- β-ZrNCl, P = 4.5 GPa: PBE+D3(BJ) volume per atom 16.0 Å³ per atom [lab value: ZrNCl (R-3m) at ambient pressure: volume = 17.29 Å³/atom (diffraction)]
- hexagonal-diamond Ge (space group P6₃/mmc, hexagonal), under biaxial strain of -0.8% in the (101̄0) plane: Tersoff (force field) energy relative to the unstrained structure 1.615 meV atom⁻¹, mean biaxial stress (tension positive) -1.450 GPa
- AuBr (space group P42/ncm): rev-vdW-DF2 calculated direct gap Eg,dir 1.389 eV
- Heusler AuCuZn2 (space group Fm-3m), +1% uniaxial strain along [111]: PBE (remark: doubtful) mean transverse strain ε_trans -0.388 %
- BaSrTi2O6 (space group Amm2): CHGNet 0.3.0+D3(BJ) (machine-learned potential) volume per atom 12.6 Å³ per atom
- SnPtTe₄, ultrathin sheet, in-plane strain: +3.6%, biaxial: MACE-MPA-0 (machine-learned potential) energy relative to the unstrained structure 19.94 meV atom⁻¹, average in-plane stress (tensile positive) 1.728 N/m
- MgGeO₂ (space group P4/nmm, tetragonal): rev-vdW-DF2 calculated density 3.469 g cm⁻³, average nearest-neighbor distance 2.053 Å, a-axis length 3.882 Å, lattice constant c 8.192 Å, mean Ge-site bond distance (CN = 4) 2.155 Å
- ordered GeZr₀.₅Ti₀.₅O₃ (space group Amm2, orthorhombic): PBE (remark: doubtful) conduction-band effective mass 1.33 m_e
- α-WO₃ (space group P4/ncc, tetragonal): PBE a-axis length 5.341 Å, lattice constant c 7.969 Å, calculated density 6.775 g cm⁻³, average nearest-neighbor distance 1.842 Å, shortest O–X distance (X in the first shell) 1.769 Å, longest O bond length in the first coordination shell 1.915 Å [lab value: a = 5.288, c = 7.863 Å (diffraction); WO3 (P21/c): density = 7.16 g/cm³ (crystalline, approximate)]
- KO₃Br (space group R3m, rhombohedral), under biaxial strain of -3% in the (0001) plane: HSE06@PBE calculated direct gap Eg,dir 5.222 eV
- ordered Sn₀.₅Ge₀.₅Se, ultrathin sheet, in-plane strain: +4.8%, biaxial: HSE06 calculated energy band gap 1.95 eV
- ScAg₂Cd (space group Fm3̄m, cubic): PBE calculated density 7.952 g cm⁻³, average nearest-neighbor distance 2.936 Å, a-axis length 6.780 Å, mean Cd-site bond distance (CN = 8) 2.936 Å
- corundum V₂O₃ (space group R3̄c, rhombohedral): PBE (remark: doubtful) DOS within ~0.2 eV of EF 0.260 states/eV per atom, near-EF spin polarization 33.69 %
- ordered Hf₀.₂₅Ti₀.₇₅Si₂ (space group C222, orthorhombic): PBEsol DOS within ~0.4 eV of EF 0.337 states/eV per atom
- Cs₂LiAsI₆ (space group P4/mmm, tetragonal), under biaxial strain of +2% in the (001) plane: PBE DOS within ~0.2 eV of EF 0.393 states/eV per atom, energy relative to the unstrained structure 3.602 meV atom⁻¹, mean biaxial stress (tension positive) 0.587 GPa
- Sr2ZrTiO6 (space group P4/mmm), P4/mmm order with 67% unlike pairs: PET-OMat-S (machine-learned potential) E − E(Fm3̄m ordering) 12.48 meV atom⁻¹
- clinoenstatite-type MgGeO₃, +4.5% [001] uniaxial strain, lateral dimensions fixed: PBE conduction-band effective mass 0.34 m_e
- ordered W₀.₇₅Mo₀.₂₅S₁.₅Se₀.₅ (space group P3m1, trigonal), +1.5% [112̄0] uniaxial strain: PBE+D3(BJ) a-axis length 3.187 Å, lattice constant c 24.47 Å, calculated density 7.630 g cm⁻³, average nearest-neighbor distance 2.424 Å, shortest W–X distance (X in the first shell) 2.402 Å, longest W bond length in the first coordination shell 2.532 Å
- ordered PbTi₀.₅Hf₀.₅O₃ (space group I4mm, tetragonal): PBEsol (remark: without LO-TO splitting) highest optical phonon frequency at Γ 813 cm⁻¹
- Sr₂HfRuO₆ (space group C2/m, monoclinic), (001)-plane biaxial strain: +4.5%, cell clamped out of plane: r²SCAN average nearest-neighbor distance 2.175 Å, shortest Sr–X distance (X in the first shell) 2.679 Å, longest Sr bond length in the first coordination shell 3.111 Å
- ordered Sc₀.₅Ga₀.₅N (space group P6̄m2, hexagonal): PBEsol calculated energy band gap 0.44 eV
- VCl (space group Fm-3m): PBEsol (remark: not the ground state) volume per atom 16.5 Å³ per atom
- Sr2HfPbO6 (space group Fm-3m): PBEsol (remark: doubtful) hole conductivity effective mass (directional harmonic mean) 1.208 m_e
- orthorhombic Ba₂LaCu₃O₇, under biaxial strain of +1.5% in the (001) plane: r²SCAN a-axis length 3.939 Å, b 3.985 Å, lattice constant c 11.62 Å, calculated density 6.521 g cm⁻³, average nearest-neighbor distance 2.126 Å, shortest Ba–X distance (X in the first shell) 2.811 Å [lab value: Ba2LaCu3O7 (Pmmm): a = 3.897, b = 3.934, c = 11.791 Å (X-ray powder diffraction, on the paper's own axes)]